DFT results

formula	symmetry	case	functional	remark	computed bandgap energy [eV]	experiment
Na3NbO8	No. 121	-	GW (G0W0 from PBEsol)	-	5.57	-
TaP	No. 109	+3% (100) biaxial strain, out-of-plane dimension fixed	HISS	-	0.00	unstrained TaP (I41md): band gap 0 eV (metallic, no gap)
Ga2AlN2P	No. 44	under biaxial strain of +1% in the (010) plane	mBJ	-	1.30	-
NbS	P-6m2	-	rSCAN	-	0.00	-
HfSn4S7Se3	No. 156	-	GW (G0W0 from HSE06)	-	1.65	-
β-InSe	P63/mmc	-	PBEsol+D3	-	0.35	band gap 1.34 eV (as the energy of the lowest free exciton, at 17 K, by optical absorption, on a single crystal)
LuAgO2	No. 194	-	PBEsol+U+D3	-	2.15	-
RbErS2	No. 166	external pressure of 2 GPa	SOGGA	-	0.00	-
TiAl2	No. 65	under biaxial strain of +2.25% in the (100) plane	N12	-	0.00	-
TlH2N	No. 11	under biaxial strain of +1% in the (001) plane	r2SCAN-L	doubtful: a label or description may not fit the structure that was computed	0.94	-
C46H44N6O2	P-1	-	TASK	-	1.02	-
YScSe	No. 129	at the lattice parameters of YScTe	HSE03	-	0.00	-
AuSi4P2	No. 12	-	mBEEF	-	0.00	-
Cs3KPd2H4	Amm2	-	DFT-HSE06	-	1.72	-
Cd2Zn5S4Se3	No. 160	-	DFT-HSE06	-	1.84	-
Nb2TiSiC4	No. 156	-	LDA (VWN)	-	0.00	-
D019 Co3Mo	-	-	AM05	-	0.00	-
ordered Hf0.75Ti0.25TaSi	No. 38	-	DFT-HSE06	-	0.00	-
Ti2Pt3Ni3	No. 47	-	LAK	-	0.00	-
Sc2PdCu	Fm-3m	-	vdW-DF3-opt1	-	0.00	-
Ir4CuAuZn6	C2/m	Immm order	r2SCAN+SOC	-	0.00	-
ZrNbMn2	P4/mmm	-	MGGAC	-	0.00	-
CuTiO3	No. 62	-	DFT-HSE06	-	2.51	-
Cu6Pd2BiSb	No. 187	at the lattice parameters of Cu6In2BiSb	DFT (LDA)	-	0.00	-
Zr2IrRu3	No. 166	-	PBEsol+DMFT	-	0.00	-
Mg3HgAg2	P4/mmm	-	M06-SX	-	0.00	-
Hf4SnS9Se	P3m1	at 6 GPa	HSE06+D3	-	0.96	-
Be4Hg3S6Se	R3m	-	DFT-r2SCAN	-	0.63	-
C9H7N3OSe	No. 2	-	r2SCAN+D3(BJ)	-	2.21	-
Ca2PtNiO6	No. 148	-	DFT-HSE06	-	1.07	-
Zn5Ir6Al	No. 71	+2% strain applied along the [100] axis	DFT-HSE06	-	0.00	-
SrTl2Se2O8	No. 166	-	DFT-PBEsol	-	3.41	-